* Mn6SiSnC2 (space group P4/mmm), biaxially strained by -1.2% in the (001) plane: DFT (PBEsol) net spin moment 0.55 μ_B/atom
* GeC2O6 (space group C2): DFT (PBEsol) (remark: doubtful: it includes the strain energy of another functional's geometry) formation enthalpy -1.21 eV atom⁻¹
* lanthanum yttrium aluminum oxide LaYAl2O6 (space group R32), biaxially strained by -1% in the (0001) plane: HSE06@PBE computed Eg^dir 6.696 eV
* AgAlSeS (space group I2_12_12_1), biaxially strained by -2% in the (001) plane: DFT (PBE) strain energy Es 3.456 meV atom⁻¹, direction-averaged in-plane stress σip (positive for tension) -1.189 GPa
* Cu2CoSnTe4 (space group C2): DFT (PBE) formation enthalpy -0.08 eV atom⁻¹
* Ga5PAs4 (space group I-4), biaxially strained by +1.5% in the (001) plane: PBE0 computed Eg^dir 1.675 eV [experiment: unstrained Ga5PAs4 (alloy, F-43m): band gap 1.62 eV (300 K)]
* hafnium carbide (space group P6_3/mmc): DFT (PBE) mean density of states in a window of roughly ±0.2 eV centred on EF 0.090 states/eV per atom
* iron phosphorus trisulfide (space group C2/m), biaxially strained by -2.4% in the (001) plane: DFT (LDA) (remark: not the ground state) net spin moment 0.00 μ_B/atom
* strontium hafnium ruthenium oxide Sr2HfRuO6 (space group P4/mmm), -2.4% equibiaxial strain in (100), other strain components zero: DFT (PBE) direction-averaged in-plane stress σip (positive for tension) -9.452 GPa
* Si3N2P2 (space group P2_1/m): DFT (PBEsol) lowest q = 0 optical phonon frequency ν_opt (minus sign if imaginary) 104.7 1/cm
* MoWO4 (space group Pc): SevenNet-l3i5 (machine-learned potential) (remark: doubtful: it relaxed to a cell whose proportions differ from the given one's by over 8%; without LO-TO splitting) highest Γ-point phonon frequency 660 1/cm
* intermetallic Zr7Nb2 (space group P-6m2): optB86b-vdW mean density of states in a window of roughly ±0.2 eV centred on EF 1.205 states/eV per atom
* Nb2CN (space group P4/mmm): PET-OMat-S (machine-learned potential) configurational energy (R-3m ordering taken as zero) 52.06 meV atom⁻¹
* Al4Se3S (space group P3m1): hybrid DFT (HSE06) computed Eg^dir 3.034 eV
* GeSiN2O (space group P1), P1 order with 71% unlike pairs: DFT (PBEsol) calculated density 3.728 g/cm³, average nearest-neighbor distance 1.699 Å
* chromium bismuth molybdenum antimonide CrBiMoSb3 (space group Pm), +2.4% uniaxial strain parallel to [100]: DFT (LDA) computed band gap 0.00 eV
* manganese gallium silicide Mn6Ga5Si2 (space group P-62m): DFT (PBE) computed band gap on the k-point mesh, which may exceed the true gap (0 if below 0.1 eV) 0.00 eV
* neodymium iron copper silicide NdFeCuSi3 (space group P-6m2), with the lattice vectors of NdFeAuSi3: DFT (PBE) net spin moment 0.54 μ_B/atom
* NbMoS3Se (space group P3m1): PBE+D3(BJ) calculated density 5.430 g/cm³, average nearest-neighbor distance 2.454 Å, a-axis length 3.251 Å, c-axis length 24.33 Å, ⟨d⟩ from the Nb site to its 6 NNs 2.509 Å
* M'-type yttrium tantalate, biaxially strained by +1% in the (010) plane: DFT (PBEsol) (remark: doubtful: the result may have an error that comes from the set-up or the analysis) electron band mass 1.72 m₀
* GeSi3O8 (space group P3), biaxially strained by -1.2% in the (0001) plane: PBE0@PBE computed band gap 7.45 eV
* HfSi3O8 (space group Fmm2), on the lattice of GeSi3O8: DFT (PBEsol) average nearest-neighbor distance 1.606 Å, ⟨d⟩ from the Hf site to its 4 NNs 1.888 Å
* InGaSeTe (space group R3m), biaxially strained by -3% in the (0001) plane: PBE+D3(BJ) strain energy Es 12.94 meV atom⁻¹, direction-averaged in-plane stress σip (positive for tension) -2.415 GPa
* IrAs (space group P63/mmc): DFT (PBEsol) formation enthalpy -0.11 eV atom⁻¹
* tantalum vanadium oxide Ta3VO10 (space group Pm), +1.6% equibiaxial strain in (001), other strain components zero: DFT (PBEsol) computed Eg^dir 1.464 eV
* Ge3N2O3 (space group Cmc2_1): DFT (PBEsol) a-axis length 3.558 Å, b 9.806 Å, c-axis length 9.961 Å, calculated density 5.617 g/cm³, average nearest-neighbor distance 1.867 Å
* Nb3CN2 (space group C2/m), -2.25% biaxial strain in the (001) plane, other dimensions held: DFT (PBEsol) mean density of states in a window of roughly ±0.4 eV centred on EF 0.403 states/eV per atom, strain energy Es 28.95 meV atom⁻¹, direction-averaged in-plane stress σip (positive for tension) -20.15 GPa
* vanadium niobium nitride VNbN2 (space group P3m1): MACE-MPA-0 (machine-learned potential) (remark: doubtful: it relaxed to a cell whose proportions differ from the given one's by over 8%) elastic stiffness c44 40.45 GPa, VRH Poisson's ratio 0.403, polycrystalline longitudinal sound velocity 6.133 km/s, polycrystalline shear wave velocity 2.475 km/s, Debye temperature (elastic) 365.8 K
* NiAs-type CrSb (space group P63/mmc): MACE-MPA-0 (machine-learned potential) mean atomic volume 21.2 Å3/atom [experiment: volume 19.88 Å³/atom (diffraction)]
* cadmium zinc oxide CdZnO2 (space group P3m1): PBE+D3 (remark: without LO-TO splitting) highest Γ-point phonon frequency 519 1/cm
* Na6PBi (space group P-6m2), +2.25% biaxial strain in the (0001) plane, other dimensions held: DFT (r2SCAN) computed Eg^dir 0.334 eV
* 6H-silicon carbide (space group P6_3mc), initial symmetry P63mc, configuration 1: r2SCAN+D3(BJ) E − E(Imm2) -763.8 meV atom⁻¹